Simulation summary

BEEF-vdW run on Ti2TaIr in P4/mmm finished: average volume per atom = 16.2 Å³/atom
DFT (r2SCAN) run on Nb2Cr3Fe in R-3m (remark: doubtful) finished: average volume per atom = 13.7 Å³/atom
DFT (PBEsol) run on B4N3P in Amm2 finished: average volume per atom = 7.3 Å³/atom
DFT (r2SCAN) run on B19 IrW, uniaxial strain ∥ [001]: -1.2% finished: average volume per atom = 14.8 Å³/atom [experiment: unstrained IrW (Pmma): volume 14.78 Å³/atom (diffraction)]
DFT (PBEsol) run on RbLiSe in P4/nmm, +1.2% uniaxial strain along [100] finished: average volume per atom = 25.9 Å³/atom
DFT (r2SCAN) run on BaLi2GeSTeSe2 in Cm finished: average volume per atom = 26.7 Å³/atom
DFT (PBEsol) run on BiBa2SbO6 in Cm finished: average volume per atom = 15.7 Å³/atom [experiment: BiBa2SbO6 (R-3): volume 15.66 Å³/atom (diffraction)]
DFT (r2SCAN) run on NbZr2Si2 in P4/mbm finished: average volume per atom = 17.7 Å³/atom
MACE-MPA-0 (machine-learned potential) run on A15 Mo3Ge in Pm-3n, under 3 GPa pressure finished: average volume per atom = 15.2 Å³/atom
DFT (r2SCAN) run on UCd2P2O10 in C2/m finished: average volume per atom = 14.3 Å³/atom
AM05 run on C15 CaNi2 in Fd-3m finished: average volume per atom = 14.8 Å³/atom
DFT (r2SCAN) run on Al3NiOs2U3 in P-62m (remark: doubtful) finished: average volume per atom = 18.3 Å³/atom
DFT (r2SCAN) run on Cu3AsS4 in Fmm2 finished: average volume per atom = 18.1 Å³/atom [experiment: Cu3AsS4 (Pmn21): volume 18.27 Å³/atom (diffraction)]
r²SCAN-L run on BaAg2SbSi in I4mm finished: average volume per atom = 24.7 Å³/atom
MACE-MPA-0 (machine-learned potential) run on Hf2Ni12Si7 in P-3 finished: average volume per atom = 12.5 Å³/atom
PET-MAD-S 1.6 (machine-learned potential) run on GeSc2S2Te2 in Imm2, uniaxial strain ∥ [010]: +0.75% finished: average volume per atom = 25.4 Å³/atom
DFT (r2SCAN) run on Sn4Ag2Au in C2/m, +1.5% (001) biaxial strain finished: average volume per atom = 23.8 Å³/atom
DFT (PBEsol) run on VRbCs2OF5 in I4mm finished: average volume per atom = 19.0 Å³/atom
rev-vdW-DF2 run on HgI in I4/mmm, under 1 GPa pressure finished: average volume per atom = 33.7 Å³/atom [experiment: HgI (I4/mmm) at ambient pressure: volume 35.39 Å³/atom (diffraction)]
DFT (r2SCAN) run on CuCaSr4 in P4/mmm finished: average volume per atom = 43.0 Å³/atom
PET-OMAD-S (machine-learned potential) run on VAg2LiS3Se in Cm finished: average volume per atom = 25.7 Å³/atom
PET-OMat-S (machine-learned potential) run on Hf3CN2 in C2/m, C2/m configuration, 44% heteroatomic pairs finished: average volume per atom = 12.0 Å³/atom
DFT (PBEsol) run on AlIrNbLi in P4/nmm finished: average volume per atom = 14.9 Å³/atom
DFT (r2SCAN) run on Si3Bi4 in P-43m, under 2 GPa pressure finished: average volume per atom = 30.0 Å³/atom